Calculated properties

CsGdCdSe3 (Cmcm, No. 63) / optB86b-vdW / enthalpy of formation -1.42 eV per atom
KYbSiS4 (P2_1, No. 4) / r2SCAN+D3 / length of lattice vector a 6.347 Å / b lattice parameter 6.558 Å / c-axis lattice parameter 8.418 Å / lattice angle β 107.77 deg; vs lab value: a = 6.316, b = 6.557, c = 8.571 Å (single crystal, 298 K, single-crystal X-ray diffraction, on the paper's own axes)
cubic PbF2 / optB86b-vdW / calculated Eg^dir 4.58 eV; vs lab value: band gap = 5.84 eV (298 K, reflectance)
orthorhombic SiS2 (Ibam), on the r2SCAN+rVV10 structure / diffusion Monte Carlo / crystal cohesive energy 4.34 eV per atom; vs lab value: cohesive energy = 4.21 eV per atom (heats of formation)
calcite-type VBO3 / RPBE / length of lattice vector a 4.672 Å / c-axis lattice parameter 14.884 Å; vs lab value: a = 4.573, c = 14.32 Å (diffraction)
B2 GdRh / rVV10 / longitudinal acoustic velocity (vL) 3.77 km/s / shear-wave speed 1.73 km/s / ΘD 210 K; vs lab value: Debye temperature = 198 K (CsCl type, polycrystal, calorimetric, heat pulse calorimetry)
BaY2CuO5 (Pnma, No. 62) / PBE0 / clamped-ion dielectric permittivity ε(∞) 4.15
Pd2ZrIn (Fm-3m) / DFT-LDA / enthalpy of formation -0.75 eV per atom
kagome FeGe / HSEsol / net spin moment 1.30 μB/atom; vs lab value: FeGe (B20, P213): saturation moment per atom = 0.5 μB (bulk, field-saturated helimagnet)
rock-salt PbTe / HSE06+D3 / calculated bandgap 1.03 eV; vs lab value: band gap = 0.31 eV (rock salt, 300 K)
LaCuOTe (P4/nmm, No. 129) / r2SCANh / length of lattice vector a 4.177 Å / c-axis lattice parameter 9.386 Å; vs lab value: a = 4.181, c = 9.344 Å
AuGa2 (Fm-3m) / LAK / length of lattice vector a 6.216 Å; vs lab value: a = 6.095 Å (cubic)
Ag7PbP3S12 (P21/c) / rVV10 / calculated bandgap 1.53 eV; vs lab value: Ag7PbP3S12 (monoclinic): band gap = 2.09 eV
A15 Mo3Ga (Pm-3n, No. 223) / revPBE+D3 / enthalpy of formation -0.21 eV per atom; vs lab value: formation enthalpy = -66.4 kJ/mol (powder, high-temperature direct synthesis calorimetry)
Ti3O5(OH)2 (C2/m, No. 12) / r2SCAN meta-GGA / length of lattice vector a 16.026 Å / b lattice parameter 3.734 Å / c-axis lattice parameter 9.435 Å / lattice angle β 98.80 deg
cubic Na2WO4 / HSE06, corrected for spin-orbit coupling / calculated bandgap 6.70 eV
KH (Fm-3m) / r2SCAN+D3 / length of lattice vector a 5.602 Å; vs lab value: a = 5.7 Å (B1)
Ti2AlN (P6_3/mmc, No. 194) / DFT (PBEsol) / atomic volume 12.9 A^3/atom
PdTe2 (P-3m1, No. 164) / BLYP / calculated bandgap 0.00 eV; vs lab value: band gap = 0 eV (a metal, no gap)
andradite garnet Ca3Fe2Si3O12 / r2SCAN+rVV10 / atomic volume 10.9 A^3/atom; vs lab value: volume = 10.95 Å³/atom (200 K, diffraction)
Cs2Hg3S4 (Ibam, No. 72) / r2SCAN meta-GGA / length of lattice vector a 6.327 Å / b lattice parameter 11.796 Å / c-axis lattice parameter 14.535 Å; vs lab value: a = 6.278, b = 11.601, c = 14.431 Å (293 K, diffraction, on the paper's own axes)
chalcopyrite MnGeAs2 / r2SCAN+D4 / length of lattice vector a 5.801 Å / c-axis lattice parameter 11.010 Å
Li2Pd3B (P4332) / r2SCAN meta-GGA / enthalpy of formation -0.45 eV per atom
TmNi2B2C (I4/mmm, No. 139) / revTPSS / atomic volume 10.4 A^3/atom
ferruccite (NaBF4) / HSE06+D3 / enthalpy of formation -3.12 eV per atom; vs lab value: formation enthalpy = -1844.7 kJ/mol (298 K)
orthorhombic CsPbBr3 (Pnma, No. 62) / r2SCAN meta-GGA / B0 19 GPa; vs lab value: bulk modulus = 17.5 GPa (orthorhombic perovskite, 300 K, high-pressure synchrotron powder XRD)
NaBrO3 (P2_13, No. 198) / LAK / B0 39 GPa; vs lab value: bulk modulus = 30.8 GPa (298 K, adiabatic)
LiEuPSe4 (Ama2) / AM05 / calculated Eg^dir 0.06 eV; vs lab value: band gap = 2.0 eV
scheelite-type BaMoO4 (I41/a) / HSEsol (remark: without LO-TO splitting) / ω_max(Γ) 948 cm^-1; vs lab value: highest zone-centre phonon = 892 cm⁻¹ (spontaneous Raman)
theta-CuAl2 (I4/mcm) / revTPSS / length of lattice vector a 6.020 Å / c-axis lattice parameter 4.775 Å; vs lab value: a = 6.07, c = 4.87 Å (θ (tetragonal), precipitate in Al alloy matrix)
Tm2S3 (Ia-3) / optB86b-vdW / length of lattice vector a 12.453 Å; vs lab value: a = 12.449 Å (θ, Mn2O3 type)
B2 ScRu (Pm-3m, No. 221) / r2SCAN0 / length of lattice vector a 3.183 Å; vs lab value: a = 3.203 Å (CsCl type)